| Crystal | Symmetry | Case | Method | Remark | Result | experiment |
|---|---|---|---|---|---|---|
| Mo$_{10}$B$_4$AsP | I422, tetragonal | - | DFT-HSE06 | - | calculated bandgap 0.00 eV | - |
| monoclinic KO$_3$Cl | - | - | DFT-PBEsol | - | V/N 17.2 Å3/atom | volume = 17.05 Å³/atom (diffraction) |
| CuAl$_5$ | P-6m2, hexagonal | neutral Cu$_\text{Al}$ center (site 2 of 3), Cu-rich limit, 24-atom supercell | LAK | doubtful: it includes the strain energy of another functional's geometry | energy of formation -0.11 eV | - |
| V$_5$W$_4$Ru | - | thin (101)-oriented layer, around 9 Å thick, {510} surface in the parent cubic setting | DFT-r2SCAN | - | N(E) within ~0.2 eV of E$_F$ 0.875 states/eV per atom | - |
| TiTaC$_2$ | P4mm, tetragonal | Pb$_\text{Ta}$ center (site 1 of 3), on 1 of 12 sublattice sites | HSE12s | - | N(E) within ~0.4 eV of E$_F$ 0.217 states/eV per atom | - |
| Ti$_2$Ag$_3$ | P4/nmm, tetragonal | - | SevenNet-0 (machine-learned potential) | - | C11 111.4 GPa; C12 119.8 GPa; C13 101.1 GPa; C33 105.7 GPa; C44 42.87 GPa | - |
| Ti3GeN2 | P63/mmc | - | DFT (LDA) | - | N(E) within ~0.4 eV of E$_F$ 0.461 states/eV per atom | - |
| CsC$_2$N$_5$ | C2/c, monoclinic | Ge$_\text{C}$ center (3-fold site), x_Ge = 6.25% | DFT-r2SCAN | - | calculated largest energy gap near the Fermi level 2.826 eV; calculated electronic gap between occupied and empty levels 2.826 eV | - |